Crystal  Symmetry  Case  measured  Functional  Remark  Result
Ni2CoNb3Si3  P3m1, #156  (0001) in-plane biaxial strain of -0.5%  -  PBEsol  doubtful: the average over energy may be far from the value at the Fermi level itself, and can even change the other way  average DOS within approximately ±0.2 eV of the Fermi level 0.504 states/eV per atom
C4H5IN2O  P-1, #2  at 4 GPa  -  rVV10  doubtful: the cell isn't fully relaxed  average electron effective mass 1.46 m_0
VIn2Cl5Br  I4mm, #107  -  -  r2SCAN  -  magnetic moment 0.11 Bohr magnetons per atom
Sn2GeSiO8  I-4, #82  at the lattice parameters of Ti2GeSiO8  -  r2SCAN  -  mean nearest-neighbour distance 1.746 Å
Al3WTi2  Cmmm, #65  -  -  PET-OMat-S (machine-learned potential)  without LO-TO splitting  highest-frequency Γ mode without LO–TO splitting 330 cm-1
CaRuPtSi2  I-4m2  -  -  TM  -  average DOS within approximately ±0.2 eV of the Fermi level 0.317 states/eV per atom
Ga2InBSb4  R3m, #160  -  -  r2SCAN  -  elastic stiffness c33 126.8 GPa; elastic stiffness c44 29.35 GPa; Poisson's ratio (Hill) 0.261; empirically estimated Vickers hardness 4.781 GPa; longitudinal wave speed c_L in a polycrystal 4.162 km/s; S-wave velocity of the polycrystalline material 2.368 km/s
IrTaGe  P-43m, #215  -  -  PET-MAD-S 1.6 (machine-learned potential)  -  polycrystalline shear modulus in the Voigt-Reuss-Hill approximation 50.05 GPa; polycrystalline Young's modulus (Hill) 134.3 GPa; max. Γ phonon freq. (computed cell) 224.6 cm-1; total-energy difference E − E(ordered F-43m) 303.1 meV atom⁻¹; Poisson's ratio (Hill) 0.342; longitudinal wave speed c_L in a polycrystal 3.997 km/s
Al4CuNiCo2  Pmm2, #25  -  -  r2SCAN  -  E_form -0.50 eV per atom
L12 FePt3  Pm-3m  +1.6% uniaxial strain along [111]  unstrained Fe0.25Pt0.75 (alloy, Fm-3m): saturation moment per atom 0.94 μB (4.2 K, magnetization)  r2SCAN  not the ground state  magnetic moment 1.18 Bohr magnetons per atom
LaAgSe2  R-3m, #166  -  -  PBEsol  doubtful  average electron effective mass 0.98 m_0
TaNi6Sb  P4/mmm  -  -  PBEsol+DMFT  -  largest local d moment surviving at long times in the paramagnet 0.122 μB; largest instantaneous d-shell magnetic moment 1.032 μB; quasi-particle mass in units of the bare band mass 1.342
Co7Pt  Fm-3m  +2% biaxial strain in the (001) plane  -  LDA  -  average DOS within approximately ±0.2 eV of the Fermi level 1.252 states/eV per atom; degree of spin polarisation around E_F -67.10 %; maximum spin magnetic moment on a single atom 1.738 μB
Sn2Li2La3  Immm, #71  (001) in-plane biaxial strain of -1.2%  -  PBEsol  -  atomic volume 28.0 Å^3/atom
Ag2Se (silver(I) selenide)  Pn-3m, #224  -  Ag2Se (P212121): volume 19.80 Å³/atom (diffraction)  HSE06  -  atomic volume 30.8 Å^3/atom
In2GaS  Cmcm  -2% biaxial strain in the (010) plane  -  r2SCAN  -  longest S bond length in the first coordination shell 2.849 Å; strain along the (010) plane normal 1.469 %